Calculated properties

[PBEsol] BaSrCa2Zn2N4 [Amm2]: volume = 18.2 Å³/atom
[LDA] HfAg4 [I4/mmm, no. 139]: volume = 17.0 Å³/atom
[MACE-MPA-0 (machine-learned potential)] Fe2Al [I4_1/amd, no. 141]: volume = 12.0 Å³/atom
[PBEsol] Fe3AuN [Pm-3m, no. 221]: volume = 11.2 Å³/atom
[PET-MAD-S 1.6 (machine-learned potential)] La2Ir3Hg [R-3m]: volume = 20.2 Å³/atom
[SOGGA] Ba2Au6SiGe [P4mm, no. 99]: volume = 22.0 Å³/atom
[SevenNet-l3i5 (machine-learned potential)] U2N2Te [I4/mmm, no. 139]: volume = 19.0 Å³/atom; vs lab value: volume = 19.73 Å³/atom (diffraction)
[MACE-MPA-0 (machine-learned potential)] AuAlSeS [Cm, no. 8]: volume = 21.6 Å³/atom
[PET-OMat-S (machine-learned potential)] CoSn2 (cobalt distannide) [I4/mcm, no. 140]: volume = 18.6 Å³/atom; vs lab value: volume = 18.42 Å³/atom (diffraction)
[PBEsol] Ni2In5Au3Ag2 [Imm2]: volume = 17.8 Å³/atom
[HSE06] CsSnFBr2 [P21/m]: volume = 33.1 Å³/atom
[r2SCAN] Li3As [Immm]: volume = 14.2 Å³/atom; vs lab value: Li3As (P63/mmc): volume = 16.27 Å³/atom (diffraction)
[PET-OMat-S (machine-learned potential)] Nb2MnIr3 [P2/m, no. 10]: volume = 15.1 Å³/atom
[r2SCAN] Sr2FeCoN4 [Cmc21]: volume = 13.9 Å³/atom
[PBEsol] RbKOsO2F4 [Cm, no. 8] (remark: doubtful: two programs disagree under PBEsol): volume = 15.2 Å³/atom
[PBEsol] BaAg2SnS2Se2 [C2, no. 5]: volume = 25.7 Å³/atom
[r2SCAN] CoRuAg3Cu3 [P2/m, no. 10] (remark: doubtful): volume = 14.0 Å³/atom
[GAM] Ca2ZrSnP3N [Pm]: volume = 20.6 Å³/atom
[PBEsol] BaCu2AgIn [I4mm, no. 107]: volume = 22.3 Å³/atom
[HSE06+D3] HfSSe [Cm]: volume = 24.2 Å³/atom
[r2SCAN] MgCd3Ta4Cu16 [P-43m, no. 215]: volume = 13.7 Å³/atom
[PET-OMat-S (machine-learned potential)] Nb2MoGe2 [P4/mbm, no. 127]: volume = 16.5 Å³/atom
[r²SCAN+SOC] YRhBi2 [P4/nmm, no. 129]: volume = 24.7 Å³/atom
[r²SCAN+D4] Rb2CaZn2Se2S2 [Cm, no. 8]: volume = 26.3 Å³/atom
[r²SCAN+D3(BJ)-ATM+SOC] Hf2ZrSnS8 [C2/m, no. 12]: volume = 22.9 Å³/atom
[EAM (force field)] Pt2CuAl5 [Cmmm, no. 65] (remark: doubtful: it relaxed to a cell whose proportions differ from the given one's by over 8%): volume = 15.1 Å³/atom
[HSE06] Nb6Zr2VCr3 [Cmmm, no. 65]: volume = 16.7 Å³/atom
[PBEsol] Mg5Zn [P4/mmm, no. 123]: volume = 20.9 Å³/atom
[HSE06] Cs2CeI3Br3 [P1, no. 1] (remark: doubtful: this method may have relaxed the cell to another structure than the given one): volume = 46.0 Å³/atom
[HSE06] Fr4RbBr5 [Immm, no. 71]: volume = 50.7 Å³/atom
[PBEsol] Cu2CdAlTe4 [Fmm2, no. 42]: volume = 27.9 Å³/atom
[SevenNet-0 (machine-learned potential)] Sc6SiTe5 [C2/m]: volume = 24.7 Å³/atom